Simulation summary

| compound | symmetry | system | theory | mean atomic volume [A^3/atom] | expt. |
|---|---|---|---|---|---|
| MgVPCl | P4/mmm | -1.5% biaxial strain in the (001) plane | GGA-PBE | 17.3 | - |
| HfGeTi2O8 | Pmm2 | - | r2SCAN+rVV10 | 10.9 | - |
| TiZr2Hf2N5 | R-3m | biaxially strained by +1% in the (0001) plane | SevenNet-l3i5 (machine-learned potential) | 11.7 | - |
| Al3P2As | P3m1 | biaxially strained by -3.6% in the (0001) plane | PW91 | 20.6 | - |
| PdBa2O3 | Immm | - | DFT-LDA | 16.6 | volume = 17.39 Å³/atom (diffraction) |
| MnNi | Amm2 | 10 GPa | MEAM (force field) | 11.1 | MnNi (P4/mmm) at ambient pressure: volume = 11.89 Å³/atom (diffraction) |
| Hg3Zn5S8 | P3m1 | - | AM05 | 21.9 | - |
| Sc7InN8 | C2/m | +1% biaxial strain in the (010) plane | GGA-PBE | 11.9 | - |